Computed values

Calculations on C2H12Fe2N2O10P2 (space group P21/c, monoclinic) with r2SCAN+U+rVV10 yield a V/N of 8.4 Å³ per atom. In experiments on it, the volume is 8.52 Å³/atom (293 K, diffraction).
With r2SCAN, we obtain for AuInPdTi (space group F-43m, cubic) a real permittivity ε′ at 633 nm of 7.8 and an ε2 at 633 nm of 12.
With r2SCAN, we obtain for AlCoFeSe4 (space group P4122, tetragonal) a V/N of 19.6 Å³ per atom.
Calculations on Mo2O8PrTl (space group Pbcn, orthorhombic) with r2SCAN (remark: 4f levels left out) yield a convex hull distance ΔE_hull of 0.0 meV/atom, a volumetric mass density of 5.49 g/cm³ and a formation energy E_f calculated with spin–orbit coupling (SOC) of -2.403 eV/atom.
With r2SCAN+U, we obtain for NbO4V (space group C2221, orthorhombic) a magnitude of e²qQ/h at the V site of 7.03 MHz and a highest nuclear quadrupole resonance frequency of vanadium of 1.46 MHz.
With r2SCAN, we obtain for Ba2IrZn (space group Amm2, orthorhombic) a CIE 1976 lightness of 75, an a* (CIELAB colour) of 3, a b* value of 1 and a C* of 3.
With r2SCAN, we obtain for PTeZr2 (space group P63/mmc, hexagonal) an interband part of Im ε(ω) at a photon energy of 0.5 eV of 24, an interband part of Im ε(ω) at a photon energy of 0.75 eV of 31, an interband part of Im ε(ω) at a photon energy of 1 eV of 40, an interband part of Im ε(ω) at a photon energy of 1.25 eV of 24, an interband part of Im ε(ω) at a photon energy of 1.5 eV of 16 and an interband part of Im ε(ω) at a photon energy of 2 eV of 9.9.
With r2SCAN+rVV10, we obtain for Bi2Rb3Te6Zr (space group C2/m, monoclinic) a magnetic moment per atom of 0.08 Bohr magnetons per atom.
With r2SCAN, we obtain for ClMoO4Sm (space group C2/m, monoclinic) a C46 of 2.8 GPa.
Calculations on Ba2Cu2F2SSe (space group P4mm, tetragonal) with HSE06 yield a computed E_gap of 2.65 eV.
Calculations on hexagonal H3NdO3 with r2SCAN yield a bulk modulus B0 of 72 GPa.
With r2SCAN+rVV10, we obtain for Cl4InTl (space group I41/amd, tetragonal) a heat of formation of -1.32 eV/atom.
Calculations on BiCd2LuO6 (space group R-3, rhombohedral) with r2SCAN yield a magnitude of e²qQ/h at the Bi site of 46.7 MHz, a highest nuclear quadrupole resonance frequency of bismuth of 7.78 MHz, an electric field gradient (EFG) Vzz at cadmium nuclei of 17.3 ×10²¹ V/m², a Cd-site field-gradient asymmetry parameter of 0.00, an electric field gradient (EFG) Vzz at oxygen nuclei of 8.08 ×10²¹ V/m² and an O-site field-gradient asymmetry parameter of 0.49.
Calculations on CaGeZn11 (space group C2/m, monoclinic) with r2SCAN yield a small-sphere absorption in water over the 400–700 nm range of 7.9 μm²/μm³ and a small-sphere absorption in water over the 700–1350 nm range of 2.2 μm²/μm³.
Calculations on LiO3RaY (space group Cmcm, orthorhombic) with r2SCAN yield a heat of formation of -2.99 eV/atom.
Calculations on hcp Cs with r2SCAN yield a C11 of 2.4 GPa, a C12 of 2.0 GPa, a C13 of 1.0 GPa, a C33 of 3.4 GPa and a C44 of 0.5 GPa.
Calculations on K3PaPu2Se6 (space group C2/m, monoclinic) with r2SCAN+rVV10 yield a minimum Pa–Se interatomic distance of 2.89 Å, a minimum Pu–Se interatomic distance of 2.97 Å and a minimum K–Se interatomic distance of 3.27 Å.
Calculations on Ca5PuTe6 (space group C2/m) with r2SCAN+rVV10 yield a V/N of 32.1 Å³ per atom.
Calculations on La2Pt2Te (space group P4/mbm, tetragonal) with r2SCAN+rVV10 yield a spectral width of the indefinite-permittivity range of 0.00 eV and an average interband ε₂ between 800 and 2500 nm of 25.
With r2SCAN, we obtain for Pd2Pt7 (space group P-31m, trigonal) a bulk modulus B0 of 245 GPa.
Calculations on Ti4CON2 (space group P2/m) with r2SCAN yield an interband part of Im ε(ω) at a photon energy of 3 eV of 5.6 and an interband part of Im ε(ω) at a photon energy of 5 eV of 7.3.
With r2SCAN+rVV10 shifted to the HSE06 gap, we obtain for Rb2Ga2As2O (space group C2/m) a real part of the refractive index at 589 nm with the electric field 14° off the a axis of 2.45, an index of refraction at 589 nm for light polarized 17° from the c-axis of 3.01 and a real part of the refractive index for E ∥ b at 589 nm of 3.37.
Calculations on Ce2O4SeSi (space group Pbcm, orthorhombic) with r2SCAN+U yield a magnetization of 0.18 T.
Calculations on CFe2Ga2Sc2 (space group C2/m, monoclinic) with r2SCAN yield a heat of formation of -0.46 eV/atom.
With r2SCAN, we obtain for MgPdP (space group P21/m) a N_4d(EF) of Pd in states/(eV·Pd atom) of 0.42 and a N_3p(EF) of P in states/(eV·P atom) of 0.65.
Calculations on CaNi4SbP2 (space group P4/mmm) with r2SCAN yield a V/N of 14.8 Å³ per atom.
Calculations on BaCu6P4 (space group I4/mmm, tetragonal) with r2SCAN yield a mean net atomic charge of Ba from Bader analysis of 1.35 e, a mean net atomic charge of Cu from Bader analysis of 0.31 e and a mean net atomic charge of P from Bader analysis of -0.81 e.
Calculations on Ba2Pd3 (space group Cmce, orthorhombic) with r2SCAN yield a C11 of 91.5 GPa, a C12 of 41.9 GPa, a C13 of 45.5 GPa, a C22 of 71.5 GPa, a C23 of 49.5 GPa and a C33 of 75.9 GPa.
Calculations on AuBa5Ni (space group C2/c, monoclinic) with r2SCAN yield a minimum Ba–Ni interatomic distance of 2.88 Å and a minimum Ba–Au interatomic distance of 3.17 Å.
Calculations on Au-197 Mossbauer data on AuNbNi4 (space group F-43m, cubic) with r2SCAN yield an Au quadrupole splitting of 0.00 mm/s.
Calculations on InNaOS (space group Pmc21, orthorhombic) with r2SCAN yield a V/N of 21.3 Å³ per atom.
Calculations on Cs4CuGe2O7 (space group P-1, triclinic) with r2SCAN+U yield a magnitude of e²qQ/h at the Ge site of 49.0 MHz and a highest nuclear quadrupole resonance frequency of germanium of 7.93 MHz.